First-principles data

We ran r²SCAN+rVV10 on KNaBiSbSe4 (space group C2) and found that its volume is 28.9 Å3/atom. We ran r²SCAN+rVV10 on artroeite (PbAl(OH)2F3) and found that its volume is 10.8 Å3/atom. In the lab, PbAl(OH)2F3 (P-1) shows a volume of 11.03 Å³/atom (diffraction). When AgI2 (space group No. 14) is calculated with r²SCAN+rVV10, the volume is 37.4 Å3/atom. We ran DFT-r2SCAN on Na5LuMo4O16 (space group No. 88) and found that its volume is 13.9 Å3/atom. In experiments on Na5LuMo4O16 (I41/a), the volume is 14.04 Å³/atom (diffraction). When Cs2PdP2 (space group No. 63) is calculated with r²SCAN+rVV10, the volume is 29.8 Å3/atom. We ran DFT-r2SCAN on ThPd2 (space group No. 63) and found that its volume is 20.7 Å3/atom. We ran DFT-r2SCAN on Sr4Re7O28Br (space group No. 3) (spin-unpolarized) and found that its volume is 22.0 Å3/atom. We ran HSE06+D3 on C4H8O2N4 (space group No. 2) and found that its volume is 8.4 Å3/atom. We ran rev-vdW-DF2 on WMoTe4 (space group P-6m2) and found that its volume is 25.4 Å3/atom. We ran DFT-r2SCAN on ordered Ba0.5Sr0.5 (space group No. 221) and found that its volume is 60.6 Å3/atom. We ran DFT-r2SCAN on Au5Cd (space group C2/m) and found that its volume is 17.9 Å3/atom. We ran DFT-r2SCAN on RhCd (space group Pm-3m) and found that its volume is 16.3 Å3/atom. We ran DFT-r2SCAN on Na2PdS2 (space group No. 36) and found that its volume is 19.9 Å3/atom. When LuTe3 (lutetium tritelluride) (space group No. 129) is calculated with r²SCAN+rVV10, the volume is 30.2 Å3/atom. We ran DFT-r2SCAN on MgTa2C3 (space group No. 71) and found that its volume is 11.2 Å3/atom. We ran r²SCAN+rVV10 on Tl3SeI (space group No. 107) and found that its volume is 32.1 Å3/atom. When InSiTe3 (space group No. 148) is calculated with r²SCAN+rVV10, the volume is 31.3 Å3/atom. We ran DFT-HSE06 on AgCdI3 (space group No. 9) and found that its volume is 41.6 Å3/atom. We ran DFT-HSE06 on BaGa2O4 (space group Cm) and found that its volume is 16.9 Å3/atom. When Li3Ca4IrN4 (space group No. 47) is calculated with DFT-r2SCAN, the volume is 15.7 Å3/atom. When CaReH8 (space group Cm) is calculated with DFT-r2SCAN, the volume is 8.5 Å3/atom. When AcBN2 (space group No. 36) is calculated with DFT-r2SCAN, the volume is 14.5 Å3/atom. We ran DFT-r2SCAN on Ca3Zn3Te2O12 (space group No. 230) and found that its volume is 12.4 Å3/atom. In the lab, Ca3Zn3Te2O12 (Ia-3d) shows a volume of 12.60 Å³/atom (diffraction). We ran r²SCAN+rVV10 on LiCaYN2 (space group No. 156) and found that its volume is 14.0 Å3/atom. When ZnInAsTe (space group No. 31) is calculated with r²SCAN+rVV10, the volume is 28.1 Å3/atom. When LiPb2Br5 (space group No. 15) is calculated with r²SCAN+rVV10, the volume is 28.0 Å3/atom. We ran r²SCAN+rVV10 on Nb2Se (space group No. 129) and found that its volume is 19.0 Å3/atom. As measured, Nb2Se (C2/m) has a volume of 18.51 Å³/atom (diffraction). When marcasite-type sodium superoxide is calculated with r²SCAN+rVV10, the volume is 12.8 Å3/atom. Measurements on NaO2 (Pnnm) find a volume of 13.53 Å³/atom (diffraction). We ran r²SCAN+U on Bi2WO6 (bismuth tungstate) (space group No. 42) and found that its volume is 14.0 Å3/atom. In the lab, Bi2WO6 (Pca21) shows a volume of 13.55 Å³/atom (diffraction). We ran DFT-r2SCAN on MgTiF6 (magnesium hexafluorotitanate) (space group No. 148) and found that its volume is 13.2 Å3/atom. We ran DFT-r2SCAN on Mg2PtSb (space group No. 225) and found that its volume is 19.0 Å3/atom. When LiRaBr3 (space group No. 221) is calculated with r²SCAN+rVV10, the volume is 27.9 Å3/atom.